Computed values

CaO6PbTi2 in P4mm, neutral Ca antisite on the Ti site (Ca(Ti)) (site 2 of 2), 40-site supercell
functional: r²SCAN
remark: doubtful
total spin magnetic moment of the cell: 0.213 μ_B
maximum local spin moment: 0.060 μ_B

Ni2V3 in I4/mmm, (110)-oriented surface, 3.5 Å thick layer
functional: MACE-MPA-0 (machine-learned potential)
surface energy γ: 2.38 J/m^2

AsErPPd in P4/nmm, (100)-oriented surface, 3.9 Å thick layer
functional: GAM
total magnetic moment per atom: 0.57 μ_B/atom

AuCdRbS2 in Pcca, (001)-oriented surface, 13.9 Å thick layer
functional: PET-MAD-S 1.6 (machine-learned potential)
surface energy γ: 0.58 J/m^2

wurtzite CdO in P63mc, (11-20) surface, 3.6 Å film
functional: r²SCAN
ionisation energy: 6.21 eV

cubic inverse perovskite Ca3GeO, S at the O position (S(O)), 1 in every 8 substituted
functional: HSE
calculated maximum gap around the Fermi energy: 0.535 eV
calculated gap between the highest occupied and lowest unoccupied levels: 0.535 eV
experiment: undoped Ca3GeO (Imma): band gap 0.8 eV (powder, diffuse reflectance)

AgGaTe2 in I-42d, Lu substituting for Ag, 1 in 8
functional: HSE
calculated maximum gap around the Fermi energy: 1.002 eV
calculated gap between the highest occupied and lowest unoccupied levels: 0.000 eV
experiment: undoped AgGaTe2 (chalcopyrite, I-42d): band gap 1.35 eV

Ge5Si8Sn in Imm2, As at the Ge position (As(Ge)) (site 3 of 5), 1 in every 10 substituted
functional: GFN1-xTB (tight binding)
calculated gap between the highest occupied and lowest unoccupied levels: 0.000 eV

NaNb3O8 (sodium triniobate) in Pmmn
functional: HISS
calculated maximum gap around the Fermi energy: 5.026 eV
calculated gap between the highest occupied and lowest unoccupied levels: 5.026 eV

HgS3Zn2 in P21, (110)-oriented surface, 7.6 Å thick layer
functional: r²SCAN
electron affinity: 4.06 eV

BiSBr (bismuth sulfide bromide) in P21/m, nanosheet, N = 2 layers
functional: HSE06+D3
electron affinity: 4.75 eV

S4SnW in Cm
functional: HSE
calculated VBM–CBM gap: 0.00 eV

Ruddlesden-Popper Ba2ZrO4 in I4/mmm, (100) surface, 6.3 Å film
functional: GGA-PBEsol
ionisation energy: 3.69 eV

O4RuY in P21/c, (001)-oriented surface, 7.2 Å thick layer
functional: HISS+SOC
remark: doubtful
calculated VBM–CBM gap: 1.11 eV

BCaPt3 in P-6m2
functional: HSE
DOS within ~0.4 eV of EF: 0.142 states/eV per atom

CuRh2 in P-3m1
functional: HSEsol
DOS within ~0.4 eV of EF: 0.752 states/eV per atom

B2 nickel monoaluminide in Pm-3m
functional: v2-sregTM
DOS within ~0.4 eV of EF: 0.455 states/eV per atom

Ti5Si3O in P63/mcm, neutral O vacancy, 36-atom cell, from the pure elements
functional: r²SCAN
E_form: 4.97 eV

Nb2FeGa3 in P63/mmc, (10-10) surface, 4.4 Å film
functional: GGA-PBEsol
workfunction: 4.10 eV

AlRu2Ta3 in P4/mmm, (110)-oriented surface, 4.2 Å thick layer
functional: LDA
DOS within ~0.2 eV of EF: 1.113 states/eV per atom

CuSbSe3Sn in P21/m, (010)-oriented surface, 6.0 Å thick layer
functional: HSE12s
remark: doubtful: it includes the strain energy of another functional's geometry
surface energy γ: 0.28 J/m^2

Al2Cu4HfSr in P-6m2, neutral interstitial Sr (Sr(i)), 32-site supercell
functional: HSE
DOS within ~0.4 eV of EF: 0.321 states/eV per atom

Ag3Al4AuO8 in Imm2
functional: revTPSS
remark: doubtful: it includes the strain energy of another functional's geometry
ΔH_mix relative to AgAlO2 (P63/mmc) and AuAlO2 (P63/mmc): -7.474 meV/atom

La2O9Sc2Y2 in Cm, neutral vacancy on the O sublattice (V(O)) (site 6 of 9), 30-site supercell
functional: r²SCAN
mean radial shift ⟨Δr⟩ of the defect's first neighbours (negative if inward): 0.093 angstrom
max. displacement of host atoms: 0.221 angstrom